r2SCAN+D3(BJ) run on Hf2Ti2SnS10 (space group #12), +0.8% biaxial strain in the (100) plane finished: longest center-to-vertex distance in the Ti coordination polyhedron = 2.513 angstrom, strain component in the direction normal to (100) = -0.560 %
DFT (PBEsol) run on BaSrIrO4 (space group I4mm) finished: calculated band gap = 0.0 eV
r2SCAN meta-GGA run on Ta6AlGaP (space group #174) finished: density of states N(E) averaged over approximately E_F ± 0.2 eV = 0.481 states/eV per atom
PBE0-1/3 run on IrSbTe (space group Pmn21) finished: calculated band gap = 1.6 eV
SevenNet-0 (machine-learned potential) run on NaNCO (space group #160) finished: average volume per atom = 15 Å³ per atom; vs experiment: volume = 13.93 Å³/atom (diffraction)
HISS run on Cs2MnBr4 (space group #139), on the lattice of Cs2MnCl4 finished: calculated band gap = 4.0 eV
DFT (PBEsol) run on Co7Pt (space group #42), on the lattice of Ru7Pt finished: density of states N(E) averaged over approximately E_F ± 0.2 eV = 1.088 states/eV per atom, degree of spin polarisation around E_F = -69.70 %, largest single-site spin moment (m_max) = 1.855 μB
HSE06+D3(BJ) run on C2H10N2Se5 (space group #18) (remark: doubtful: it includes the strain energy of another functional's geometry) finished: ΔE_f = 0.0 eV atom⁻¹
r2SCAN meta-GGA run on MgZn3Se4 (space group #115) finished: lowest zone-center optical phonon frequency (negative if imaginary) = 55.59 1/cm
HSE06 hybrid DFT run on Na2GeBr3Cl2I (space group #8) (remark: doubtful) finished: direction-averaged hole mass m_h (harmonic mean) = 1.251 m₀
rVV10 run on C32H30O8S2 (space group P-1), at 1.5 GPa finished: direction-averaged hole mass m_h (harmonic mean) = 5.521 m₀
r2SCAN meta-GGA run on C16H16N2Te4 (space group #2) finished: electron effective mass m* = 1.09 m₀
r2SCAN+rVV10+SOC run on Ti2Se3 (space group #166), +1% uniaxial strain along [11-20] finished: density of states N(E) averaged over approximately E_F ± 0.2 eV = 0.774 states/eV per atom
vdW-DF-cx run on C2H6Br5SeTa (space group #36), at 4 GPa finished: average volume per atom = 16 Å³ per atom
SevenNet-0 (machine-learned potential) run on Mo4Co2NiAg (space group #25) finished: average volume per atom = 14 Å³ per atom
DFT (PBEsol) run on AcAgSeO6 (space group #149), on the lattice of AcAgTeO6 finished: calculated band gap = 0.0 eV